Calculated properties

monoclinic Hf3ZrSi3Ge (space group Pm, monoclinic); vdW-DF-cx; volume: 17.3 Å³ per atom
triclinic SiO2 (space group P1, triclinic), under uniaxial strain of +2% in the [100] direction; HSE06; volume: 17.3 Å³ per atom; vs observed: unstrained SiO2 (P1): volume 14.74 Å³/atom (diffraction)
monoclinic Mo3TaSe6Te2 (space group Cm, monoclinic); rVV10; volume: 23.0 Å³ per atom
cubic CuCo4Ta (space group F-43m, cubic); PBEsol; volume: 11.5 Å³ per atom
rhombohedral TiNbCSi (space group R3m, rhombohedral); PET-MAD-S 1.6 (machine-learned potential); volume: 13.5 Å³ per atom
trigonal Mo10Si6C (space group P-31m, trigonal); r²SCAN; volume: 13.8 Å³ per atom
tetragonal Ba4SbAsBr2 (space group I-4m2, tetragonal); LDA; volume: 37.2 Å³ per atom
W3Mo3Ni2 (space group P4mm); HSE06; volume: 14.3 Å³ per atom
tetragonal Al8W (space group I4/mmm, tetragonal); r²SCAN; volume: 15.6 Å³ per atom
orthorhombic Al6VTa (space group Amm2, orthorhombic); r²SCAN; volume: 15.1 Å³ per atom
tetragonal IrBa2O4 (space group I4/mmm, tetragonal), (001) plane strained biaxially by +2%; PET-OMat-S (machine-learned potential); volume: 16.3 Å³ per atom
tetragonal Ni3Pt2Mo3Mn2 (space group P4/mmm, tetragonal); MACE-MPA-0 (machine-learned potential); volume: 13.8 Å³ per atom
tetragonal AgBaPS4 (space group I-4, tetragonal); PBEsol (remark: doubtful: it relaxed to a cell whose proportions differ from the given one's by over 8%); volume: 27.8 Å³ per atom
orthorhombic Ni3CoV4Si4 (space group Pmm2, orthorhombic), 2 GPa; r²SCAN; volume: 13.2 Å³ per atom
orthorhombic Sn2Rh (space group Cmce, orthorhombic), under uniaxial strain of -2% in the [100] direction; PBEsol; volume: 20.0 Å³ per atom; vs observed: unstrained Sn2Rh (I4/mcm): volume 19.37 Å³/atom (diffraction)
tetragonal CdBaNaSb (space group P4_2/mmc, tetragonal); SevenNet-0 (machine-learned potential); volume: 33.1 Å³ per atom